formula  symmetry  case  theory  remark  result  observed
Sb2AsTe  C2/m, no. 12  P2/m order with 50% unlike pairs  HSE  doubtful: it includes the strain energy of another functional's geometry  energy relative to the R-3m order 0.571 meV/atom  -
SnGeSe2  Pmn21  -0.5% uniaxial strain along [100]  rev-vdW-DF2  doubtful  mean electron mass 0.24 m_e  -
CsRbSnI6  P42/mmc  -  GGA-PBEsol  -  volume 42.3 Å³/atom  -
SbGa2NAs2  Imm2, no. 44  -  r²SCAN  -  volume 20.8 Å³/atom  -
Rb2Pb2AsP  R3m  -  SevenNet-l3i5 (machine-learned potential)  -  volume 36.8 Å³/atom  -
BaCuBiS3  P21/m  -  GW (G0W0@r2SCAN)  -  computed band gap 1.49 eV  -
NaGaCl3Br  Cm  -  r²SCAN  -  computed smallest direct gap 4.577 eV  -
SiI3At  Pmn2_1, no. 31  -  HSE06+D3  -  lattice constant a 9.208 Å; lattice constant b 7.365 Å; lattice constant c 7.211 Å; density 4.202 g/cm³; mean distance to the nearest neighbour 2.453 Å; shortest distance from Si to its first shell of neighbours 2.433 Å  -
MnPd5Si  P4/mmm  +3.6% biaxial strain in the (001) plane, other dimensions held  TPSS  -  density of states within about 0.2 eV of the Fermi level 0.354 states/eV per atom; spin polarisation near the Fermi level 11.58 %; largest spin moment on one atom 4.053 μB; energy relative to the unstrained cell 39.81 meV/atom; mean in-plane stress, positive in tension 10.88 GPa  -
FeMnYGe2  I-4m2, no. 119  -0.75% biaxial strain in the (001) plane  LDA  -  density of states within about 0.2 eV of the Fermi level 0.523 states/eV per atom; spin polarisation near the Fermi level -18.42 %; largest spin moment on one atom 2.076 μB; magnetocrystalline anisotropy (positive for an easy axis) 0.099 meV/atom; magnetocrystalline anisotropy per volume (positive for an easy axis) 1.037 MJ/m³; orbital moment of the most magnetic element 0.028 μB  -
HgPb4S5  R-3m, no. 166  -  r²SCAN  doubtful  mean electron mass 0.25 m_e  -
Li2MgSiTe4  I-42m, no. 121  -  GGA-PBEsol  doubtful  hole mass (harmonic mean over directions) 0.995 m_e  -
ε-Bi2O3  Pccn, no. 56  -1.2% biaxial strain in the (001) plane  HSE12  -  computed smallest direct gap 3.544 eV  unstrained Bi2O3 (β, tetragonal, P-421c): band gap 2.58 eV
Rh2O3(II)-type Fe2O3  -  -2.25% biaxial strain in the (100) plane, other dimensions held  PBEsol+DMFT  -  largest lasting moment of a d shell in the paramagnet 4.696 μB; largest instantaneous moment of a d shell 4.723 μB  -
Ni4Pd3Pt  Cm, no. 8  no spin  GGA-PBEsol  -  density of states within about 0.4 eV of the Fermi level 2.091 states/eV per atom; energy relative to the ferromagnetic start 70.96 meV per Ni atom  -
CuAg  P4/mmm, no. 123  +2% uniaxial strain along [100]  PET-OMAD-S (machine-learned potential)  -  volume 14.0 Å³/atom  -
WCa3O6  Fm-3m, no. 225  -  PET-MAD-S 1.6 (machine-learned potential)  -  volume 13.6 Å³/atom  WCa3O6 (P21/c): volume 12.91 Å³/atom (diffraction)
Rh2FeTi3  P4/mmm, no. 123  -  PET-OMat-S (machine-learned potential)  -  lowest optical phonon at the zone centre (negative if imaginary) 64.15 cm⁻¹  -
ZrRuSi  Pnma  -  r2SCAN+SOC  doubtful: it includes the strain energy of another functional's geometry  energy relative to the P-62m structure 10.16 meV/atom  -
ordered GaP0.6As0.4  C2, no. 5  -1% biaxial strain in the (010) plane  HSE06@PBE  -  computed smallest direct gap 2.158 eV  GaP0.6As0.4 (alloy, F-43m): smallest direct gap 2.16 eV (polycrystal, 1e+17 carriers per cm³, 300 K, electroreflectance)
MnLi2Cl4  I-42m, no. 121  -  GGA-PBEsol  -  volume 23.4 Å³/atom  -
MgHg4Zn2S7  Imm2  -  r²SCAN  -  energy of formation -0.61 eV/atom  -
Ga2CuAsS2  I-4m2, no. 119  -  PET-MAD-S 1.6 (machine-learned potential)  -  lowest optical phonon at the zone centre (negative if imaginary) 72.61 cm⁻¹  -
Y2MgSe4  Aem2, no. 39  -  GGA-PBEsol  -  volume 31.5 Å³/atom  -